{"formula": "SrYCuS3", "sg": "Cmcm", "xc": "DFT (LDA)", "remark": "without LO-TO splitting", "maximum zone-center phonon frequency (no LO-TO splitting) [cm^-1]": 316}
{"formula": "ordered ZnS0.25Se0.5Te0.25", "sg": "Pmm2", "xc": "PET-MAD-S 1.6 (machine-learned potential)", "remark": "without LO-TO splitting", "maximum zone-center phonon frequency (no LO-TO splitting) [cm^-1]": 289}
{"formula": "ZnSnCl6", "sg": "R-3", "xc": "DFT-r2SCAN", "remark": "without LO-TO splitting", "maximum zone-center phonon frequency (no LO-TO splitting) [cm^-1]": 314}
{"formula": "TaNbGe", "sg": "Fmmm", "case": "-1% strain applied along the [001] axis", "xc": "DFT-HSE06", "remark": "without LO-TO splitting", "maximum zone-center phonon frequency (no LO-TO splitting) [cm^-1]": 315}
{"formula": "Ba2La2AgAuSe2Te4", "sg": "Amm2", "xc": "PET-OMAD-S (machine-learned potential)", "remark": "without LO-TO splitting", "maximum zone-center phonon frequency (no LO-TO splitting) [cm^-1]": 163}
{"formula": "Ti2AlN", "sg": "P63/mmc", "case": "-1% strain applied along the [1-100] axis", "xc": "DFT-HSE06", "remark": "without LO-TO splitting", "maximum zone-center phonon frequency (no LO-TO splitting) [cm^-1]": 631}
{"formula": "ordered Si0.5Sn0.25Ge0.25", "sg": "Cc", "case": "-1% strain applied along the [001] axis", "xc": "GFN1-xTB (tight binding)", "remark": "without LO-TO splitting", "maximum zone-center phonon frequency (no LO-TO splitting) [cm^-1]": 482}
{"formula": "hexagonal Gd2O3", "case": "+3.38% [1-100]/[0001] shear strain", "xc": "rigid-ion Morse (force field)", "remark": "without LO-TO splitting", "maximum zone-center phonon frequency (no LO-TO splitting) [cm^-1]": 504, "lab value": "unstrained Gd2O3 (Ia-3): highest zone-centre phonon 569 cm⁻¹ (powder, Raman)"}
{"formula": "Li2CdSiSe4", "sg": "I-4", "xc": "DFT-PBEsol", "remark": "without LO-TO splitting", "maximum zone-center phonon frequency (no LO-TO splitting) [cm^-1]": 407}
{"formula": "Ga2Al3P3Bi2", "sg": "Imm2", "xc": "DFT-r2SCAN", "remark": "without LO-TO splitting", "maximum zone-center phonon frequency (no LO-TO splitting) [cm^-1]": 418}
{"formula": "RuCo2Ga", "sg": "Fm-3m", "xc": "DFT-r2SCAN", "remark": "without LO-TO splitting", "maximum zone-center phonon frequency (no LO-TO splitting) [cm^-1]": 242}
{"formula": "chalcopyrite Ga0.5Al0.5As", "xc": "DFT-r2SCAN", "remark": "without LO-TO splitting", "maximum zone-center phonon frequency (no LO-TO splitting) [cm^-1]": 365}
{"formula": "BaO3", "sg": "Aea2", "case": "pressure: 10 GPa", "xc": "optB88-vdW", "remark": "without LO-TO splitting", "maximum zone-center phonon frequency (no LO-TO splitting) [cm^-1]": 877}
{"formula": "TiZrNb2Si2", "sg": "I4mm", "xc": "DFT-r2SCAN", "remark": "without LO-TO splitting", "maximum zone-center phonon frequency (no LO-TO splitting) [cm^-1]": 390}
{"formula": "RaAlInTe4", "sg": "I222", "case": "+1.2% strain applied along the [100] axis", "xc": "DFT-HSE06", "remark": "without LO-TO splitting", "maximum zone-center phonon frequency (no LO-TO splitting) [cm^-1]": 313}
{"formula": "ordered Mo0.75W0.25N", "sg": "P-6m2", "case": "-0.8% strain applied along the [11-20] axis", "xc": "DFT-r2SCAN", "remark": "without LO-TO splitting", "maximum zone-center phonon frequency (no LO-TO splitting) [cm^-1]": 602}
{"formula": "ordered Cd0.75Zn0.25Se0.5Te0.5", "sg": "P3m1", "xc": "Stillinger-Weber (force field)", "remark": "without LO-TO splitting", "maximum zone-center phonon frequency (no LO-TO splitting) [cm^-1]": 270}
{"formula": "LiTiRhPb", "sg": "F-43m", "xc": "DFT-PBEsol", "remark": "without LO-TO splitting", "maximum zone-center phonon frequency (no LO-TO splitting) [cm^-1]": 387}
{"formula": "Mn4Pt3Ni", "sg": "P4/mmm", "case": "using the Mn4Co3Ni cell parameters", "xc": "MACE-MPA-0 (machine-learned potential)", "remark": "without LO-TO splitting", "maximum zone-center phonon frequency (no LO-TO splitting) [cm^-1]": 333}
{"formula": "ordered Ga0.25Al0.75Sb0.25As0.75", "sg": "R3m", "case": "-3.6% [1-100] uniaxial strain, lateral dimensions fixed", "xc": "GFN1-xTB (tight binding)", "remark": "without LO-TO splitting", "maximum zone-center phonon frequency (no LO-TO splitting) [cm^-1]": 372}
{"formula": "ordered Rb0.5Li0.5Cl", "sg": "P4/nmm", "case": "+2.4% strain applied along the [001] axis", "xc": "r2SCAN+D3(BJ)", "remark": "without LO-TO splitting", "maximum zone-center phonon frequency (no LO-TO splitting) [cm^-1]": 389}
{"formula": "AgNi", "sg": "Pm-3m", "xc": "EAM (force field)", "remark": "without LO-TO splitting", "maximum zone-center phonon frequency (no LO-TO splitting) [cm^-1]": 204}
{"formula": "MgAgZn2", "sg": "I-4m2", "xc": "PET-OMat-S (machine-learned potential)", "remark": "without LO-TO splitting", "maximum zone-center phonon frequency (no LO-TO splitting) [cm^-1]": 245}
{"formula": "TaNb3V4Al4", "sg": "Pmm2", "case": "+1% biaxial strain in the (001) plane", "xc": "PET-MAD-S 1.6 (machine-learned potential)", "remark": "without LO-TO splitting", "maximum zone-center phonon frequency (no LO-TO splitting) [cm^-1]": 510}
{"formula": "In4N2PSb", "sg": "P3m1", "case": "biaxially strained by -3% in the (0001) plane, cell otherwise fixed", "xc": "DFT-r2SCAN", "remark": "without LO-TO splitting", "maximum zone-center phonon frequency (no LO-TO splitting) [cm^-1]": 526}
{"formula": "ordered Mg0.5Zn0.5S0.75Te0.25", "sg": "Amm2", "case": "pressure: 1 GPa", "xc": "DFT-PBEsol", "remark": "without LO-TO splitting", "maximum zone-center phonon frequency (no LO-TO splitting) [cm^-1]": 392}
{"formula": "Cs2KNaOI2", "sg": "Immm", "case": "-2.4% biaxial strain parallel to (001)", "xc": "DFT-r2SCAN", "remark": "without LO-TO splitting", "maximum zone-center phonon frequency (no LO-TO splitting) [cm^-1]": 271}
{"formula": "CuHg2GaSe4", "sg": "I-4", "xc": "SevenNet-l3i5 (machine-learned potential)", "remark": "without LO-TO splitting", "maximum zone-center phonon frequency (no LO-TO splitting) [cm^-1]": 219}
{"formula": "TiZrBi", "sg": "I4/mmm", "xc": "PET-OMAD-S (machine-learned potential)", "remark": "without LO-TO splitting", "maximum zone-center phonon frequency (no LO-TO splitting) [cm^-1]": 232}
{"formula": "SnHf3O8", "sg": "Immm", "xc": "DFT-PBEsol", "remark": "without LO-TO splitting", "maximum zone-center phonon frequency (no LO-TO splitting) [cm^-1]": 775}
{"formula": "Sc2Ti4O11", "sg": "C2/m", "xc": "DFT-PBEsol", "remark": "without LO-TO splitting", "maximum zone-center phonon frequency (no LO-TO splitting) [cm^-1]": 923}
{"formula": "W2IrRh", "sg": "Cmmm", "xc": "DFT-PBEsol", "remark": "without LO-TO splitting", "maximum zone-center phonon frequency (no LO-TO splitting) [cm^-1]": 224}